First-principles data

compound; symmetry; theory; remark; formation energy [eV/atom]; lab value
AsGa₄PSb₂; P3m1; PBEsol; -; -0.17; -
In₂N₅Sc₃; I4/mmm; revTPSS; -; -1.10; -
InN; F-43m; r2SCAN; -; -0.08; InN (wurtzite, P63mc): formation enthalpy -21 kJ/mol (298 K)
CsGa₄H₄Y; P2/m; PBEsol; -; -0.26; -
Ag₅Al₃Sb₄; Pmm2; LDA; -; 0.12; -
AgCl₂Na; Amm2; PET-OMAD-S (machine-learned potential); -; -1.08; -
Al₃AsP₃Sb; Pmm2; PBE; -; -0.25; -
Cd₃GeIn₂O₈; Cm; SevenNet-0 (machine-learned potential); -; -1.36; -
Bi₂SeTe₂; R3m; PET-OMAD-S+D3(BJ) (machine-learned potential); -; -0.26; Bi2SeTe2 (R-3m): formation enthalpy -112 kJ/mol
SrHfO3; Imma; r2SCAN; doubtful: it includes the strain energy of another functional's geometry; -3.74; SrHfO3 (Pnma): formation enthalpy -426.26 kcal/mol (298 K)
B2 RuTi; -; LDA; -; -0.76; formation enthalpy -154 kJ/mol (by calorimetry)
C₂Cd₂W; Imm2; PBE; doubtful: it includes the strain energy of another functional's geometry; 1.00; -
CdZn4Se5; I-4m2; PBE; -; -0.63; -
Co₃Ir₃MoNb; Pm; r2SCAN; doubtful: it includes the strain energy of another functional's geometry; -0.26; -
Cu2CrMnO4; C2/c; PBE+U; -; -1.50; -
CdMg₆Se₃Te₄; R3m; LAK; doubtful: it includes the strain energy of another functional's geometry; -1.07; -